DFT results

At the DFT-PBEsol level, a Be dopant on a Ga site (Be_Ga) (site 2 of 3) in Ga6SbAs5 in P31m (1 in 18) shows a calculated widest band gap in the vicinity of the Fermi level of 0.287 eV and a calculated highest occupied to lowest unoccupied eigenvalue gap of 0.000 eV.

At the DFT (LDA) level, In2Ge2O7 in I41/amd shows a calculated widest band gap in the vicinity of the Fermi level of 1.207 eV and a calculated highest occupied to lowest unoccupied eigenvalue gap of 1.207 eV. Experiment gives In2Ge2O7 (C2/m) a band gap of 4.43 eV.

At the hybrid DFT (HSE06) level, Se substituting for Mg in MgAl2O4 in I41/amd (1 in 4) shows a calculated widest band gap in the vicinity of the Fermi level of 3.452 eV and a calculated highest occupied to lowest unoccupied eigenvalue gap of 3.452 eV.

At the hybrid DFT (HSE06) level, neutral Cl on the Br site (Cl_Br) in Cs2RuCl2Br4 in I4/mmm (36-atom cell) (remark: doubtful) shows a calculated widest band gap in the vicinity of the Fermi level of 1.506 eV and a calculated highest occupied to lowest unoccupied eigenvalue gap of 1.506 eV.

According to hybrid DFT (HSE06), neutral Ni on the I site (Ni_I) in LiNi2IO6 in R3 (40-atom cell) (remark: doubtful) has a calculated widest band gap in the vicinity of the Fermi level of 1.878 eV.

At the HISS level, Ba2LaRuO6 in P-1 (remark: not the ground state) shows a calculated widest band gap in the vicinity of the Fermi level of 3.241 eV, a calculated highest occupied to lowest unoccupied eigenvalue gap of 3.241 eV and a largest local spin magnetic moment μ_spin of 2.016 Bohr magnetons. In experiments on Ba2LaRuO6 (P-1), the ordered moment is 1.96 μB (powder, for Ru, neutron diffraction).

According to DFT (r2SCAN), Fr4IrO4 in C2/m (remark: not the ground state) has a calculated widest band gap in the vicinity of the Fermi level of 0.836 eV and a calculated highest occupied to lowest unoccupied eigenvalue gap of 0.836 eV.

At the DFT-PBEsol level, a P dopant on an O site (P_O) in ordered Ba0.5Sr0.5O in P-6m2 (1 in 18) shows a calculated widest band gap in the vicinity of the Fermi level of 1.315 eV and a calculated highest occupied to lowest unoccupied eigenvalue gap of 0.630 eV.

At the HISS level, Na3Sr3La3O2F16 in P1 (close pair) shows a calculated widest band gap in the vicinity of the Fermi level of 7.039 eV and a calculated highest occupied to lowest unoccupied eigenvalue gap of 7.039 eV.

At the SCAN0 level, ZrSn2S2Se4 in P3m1 shows a calculated widest band gap in the vicinity of the Fermi level of 2.149 eV and a calculated highest occupied to lowest unoccupied eigenvalue gap of 2.149 eV.

At the rMS-RPBEl level, lithium niobite (LiNbO2) shows a calculated widest band gap in the vicinity of the Fermi level of 1.774 eV and a calculated highest occupied to lowest unoccupied eigenvalue gap of 1.774 eV.

According to DFT-PBEsol, As substituting for S (next to 4 Zn) in MgZn2S3 in I-4m2 (6.67% As) has a calculated widest band gap in the vicinity of the Fermi level of 1.732 eV and a calculated highest occupied to lowest unoccupied eigenvalue gap of 0.000 eV.

At the HISS level, a 2D sheet of SnZnSeTe shows a calculated widest band gap in the vicinity of the Fermi level of 2.119 eV and a calculated highest occupied to lowest unoccupied eigenvalue gap of 2.119 eV.

At the HISS level, In5Ga3Se8 in Pm shows a calculated widest band gap in the vicinity of the Fermi level of 1.537 eV and a calculated highest occupied to lowest unoccupied eigenvalue gap of 1.537 eV.

According to hybrid DFT (HSE06), CsCuBi2S4 in Cmcm has a calculated widest band gap in the vicinity of the Fermi level of 1.246 eV and a calculated highest occupied to lowest unoccupied eigenvalue gap of 1.246 eV.

At the hybrid DFT (HSE06) level, a Hg dopant on a Cu site (Hg_Cu) in AgCu2PS4 in I-42m (1 in 8) shows a calculated widest band gap in the vicinity of the Fermi level of 1.847 eV and a calculated highest occupied to lowest unoccupied eigenvalue gap of 0.000 eV.